Simulation summary

At the GGA-PBEsol level, alpha-V2O5 (Pmmn) shows a calculated VBM–CBM gap of 1.82 eV. In experiments on V2O5 (Pmmn), the band gap is 2.24 eV (single crystal, semiconducting state).
According to HSE06 hybrid DFT, rhombohedral boron carbide has a rigidity modulus μ of the isotropic aggregate of 190 GPa, a polycrystalline Young's modulus E of 451 GPa, a ν_iso of 0.187, an elastic constant C11 of 531 GPa, an elastic constant C12 of 119 GPa and an elastic constant C13 of 75.7 GPa. In the lab, it shows a shear modulus of 184 GPa (B4C type), a Young's modulus of 450 GPa and a Poisson's ratio of 0.18.
According to r2SCAN meta-GGA, Tl2TeI6 (P21/c) has a volume per atom of 42.4 Å³/atom. Experiment gives it a volume of 40.12 Å³/atom (diffraction).
According to r2SCAN meta-GGA, chromium germanium carbide MAX phase (P6_3/mmc) has an atomization energy per atom of 4.66 eV per atom.
According to r2SCAN meta-GGA, tetratitanium heptoxide (Ti4O7) (P-1) has a volume per atom of 10.6 Å³/atom. When it is measured, the volume is 10.56 Å³/atom (diffraction).
According to vdW-DF3-opt2, thallium arsenic selenide (Tl3AsSe3) (R3m) has a rigidity modulus μ of the isotropic aggregate of 7.15 GPa, a polycrystalline Young's modulus E of 19.5 GPa, a ν_iso of 0.361, an elastic constant C11 of 31.8 GPa, an elastic constant C12 of 17.2 GPa and an elastic constant C13 of 19.9 GPa. In experiments on it, the C11 is 33.9 GPa (acoustic velocity).
According to revPBE+D3, rock-salt titanium nitride (Fm-3m) has an enthalpy of formation of -1.87 eV per atom. In experiments on it, the formation enthalpy is -338 kJ/mol (rock-salt (B1), 293 K).
According to r²SCAN+rVV10 with independent particles and G0W0's gap, at 589 nm, NaCl-type sodium iodide (r2SCAN+rVV10 optimized structure) has an optical refractive index of 1.78 and a refractive index anisotropy (Δn) of 0.000. In the lab, it shows a refractive index of 1.77 (single crystal, at 589.3 nm).
At the GGA-PBEsol level, UO2 (Fm-3m) shows a U spin moment of 1.64 Bohr magnetons. Experimentally, it has an ordered moment of 1.82 μB (for U, neutron diffraction).
At the r²SCANh level, hafnium tin carbide MAX phase shows a K0 of 151 GPa. Experiment gives it a bulk modulus of 169 GPa (211 MAX phase, hexagonal, powder, 300 K, high-pressure energy-dispersive XRD in DAC).
At the B3LYP level, marcasite iron ditelluride shows a Fe spin moment of 0.00 Bohr magnetons.
According to MS2, dinickel phosphide (Ni2P) (P-62m) has a lattice constant a of 5.799 Å and a lattice parameter c of 3.328 Å. In the lab, it shows a = 5.861 Å (Ni2P type, 298 K, powder XRD).